Simulation summary

crystal	space group	case	theory	remark	result	lab value
CV₂	P3̄m1	-	GGA-PBEsol	-	calculated energy gap 0.00 eV	VC0.5 (alloy, orthorhombic, Pbcn): band gap 0 eV (a metal, no gap)
(112̄0) BiSb surface	R3m	d_slab = 6.7 Å	GGA-PBEsol	-	mean NN distance 2.859 Å; z_max − z_min of the slab's atomic positions 4.219 Å; min. internuclear distance 2.760 Å	-
rock-salt TiC	Fm-3m	neutral C interstitial, 32-atom cell, Ti-rich	r2SCAN meta-GGA	doubtful: it includes the strain energy of another functional's geometry	ΔE_f 5.73 eV	-
AlCu	P-6m2	(11-20) surface, 6.9 Å film	GGA-PBEsol	-	density of states within about 0.2 eV of the Fermi energy 0.353 states/eV per atom	-
YRh₂Ge₂	I4/mmm	-	GGA-PBEsol	-	density of states within about 0.4 eV of the Fermi energy 0.476 states/eV per atom	-
ScSnGeSbSe₅	P3m1	-	GGA-PBEsol	-	calculated energy gap 0.48 eV	-
GeO₂	P4₃2₁2	-	PBEsol+D3	-	calculated largest gap near E_F 2.932 eV; calculated energy of the lowest unoccupied state relative to the highest occupied state 2.932 eV	GeO2 (rutile, P42/mnm): band gap 4.6 eV
CdBiO₂Cl	P2₁/m	freestanding sheet, number of layers: 1	PBE+D3(BJ)	-	cleavage energy 0.80 J/m²	-
CsGeBr₂Cl	Cm	-	r2SCAN meta-GGA	-	formation energy per atom -1.41 eV atom⁻¹	-
(100) PtNi₅ surface	Cmmm	d_slab = 5.4 Å	GGA-PBE	-	work function φ 4.97 eV	-
Sn₂GeSSe₅	Cm	freestanding sheet, 3L	r2SCAN+D3(BJ)	-	cleavage energy 0.33 J/m²	-
ordered Zn₀.₅Cd₀.₅CuF₄	I422	-	GGA-PBE	-	mass per unit volume 5.259 g/cm3; mean NN distance 1.986 Å; unit cell dimension a 5.314 Å; cell length c 10.22 Å; average bond length from Cd to its 8 closest atoms 2.355 Å; average bond length from Zn to its 8 closest atoms 2.232 Å	-
LiGaSe2	Cm	-	PET-OMAD-S (machine-learned potential)	-	mean atomic volume 22.9 Å³/atom	LiGaSe2 (Pna21): volume 22.98 Å³/atom (diffraction)
Mo₆SbS₈	R3̄	neutral O interstitial defect, 30-atom host supercell	GFN1-xTB (tight binding)	-	density of states within about 0.4 eV of the Fermi energy 0.535 states/eV per atom	-
epsilon-FeSi	P2₁3	-	GGA-PBEsol	-	unit cell dimension a 4.421 Å	a = 4.489 Å (B20, 298 K)
TaMoSe₄	Pmmn	freestanding sheet, number of layers: 1	PBE+D3(BJ)	-	calculated energy gap 0.00 eV	-
ZrTiS2	P4mm	-	RPBE	doubtful: it includes the strain energy of another functional's geometry	formation energy per atom -1.21 eV atom⁻¹	-
Fe₂CoCu	Pmmm	-	PET-OMat-S (machine-learned potential)	-	formation energy per atom 0.08 eV atom⁻¹	-
GaAlSb2	R3m	(11-20) surface, 4.3 Å film	GGA-PBE	-	ionisation energy 4.80 eV	-
Sn₃S₂Se₄	Cm	-	PBE+D3(BJ)	-	unit cell dimension a 19.64 Å; lattice parameter b 3.787 Å; cell length c 5.945 Å; mass per unit volume 5.529 g/cm3; mean NN distance 2.655 Å; conventional-cell β 90.00 deg	-
NbWSi4	C2/m	-	PET-OMat-S (machine-learned potential)	-	incompressibility 190 GPa	-
Cu₂O	Pn3̄m	neutral O interstitial, 24-atom simulation cell, O-rich chemical potentials	PBEsol+D3(BJ)	doubtful: it includes the strain energy of another functional's geometry	ΔE_f -0.34 eV	-
(0001) α-Al₂O₃ surface	R3̄c	d_slab = 10.8 Å	DFT-LDA	-	CBM depth below vacuum 2.06 eV	Al2O3 (phase not stated): electron affinity 1.92 eV
Pt	-	-	GGA-PBE	doubtful	density of states within about 0.4 eV of the Fermi energy 1.556 states/eV per atom	-
tetragonal BaTiO₃	-	neutral Ti vacancy defect, vs. pure elements, 30 atoms/cell	MACE-MPA-0 (machine-learned potential)	-	ΔE_f 13.47 eV	-
K₂PtC₂	P3̄m1	C-site B, 8.33% B substitution	r2SCAN meta-GGA	doubtful	total magnetic moment per cell 0.999 μB; largest local spin magnetic moment μ_spin 0.276 μB	-
ordered Ge₀.₄Si₀.₆	C2/m	-	GFN1-xTB (tight binding)	-	calculated largest gap near E_F 0.351 eV; calculated energy of the lowest unoccupied state relative to the highest occupied state 0.351 eV	-
ordered CuI₀.₇₅Br₀.₂₅	P4̄3m	-	PBEsol+U	-	orientationally averaged electronic relative permittivity ε_r,∞ 5.555; long-wavelength refractive index n_∞ averaged over polarisation directions 2.357; n_e − n_o 0.000	-
2H graphite (C)	-	freestanding sheet, 2L	MS2	doubtful	work function φ 4.07 eV	C (graphene, P63/mmc): work function 4.5 eV (monolayer, UPS)
(110) ordered Sc₀.₅Al₀.₅N surface	P4/mmm	d_slab = 6.4 Å	HSE06 hybrid DFT	-	CBM depth below vacuum 1.92 eV	-
AgPS₃	C2/m	-	GGA-PBE	-	min. internuclear distance 2.012 Å	-
BaN2	C2/c	(010) surface, 6.5 Å film	r2SCAN meta-GGA	-	γ_surf 0.64 J/m²	-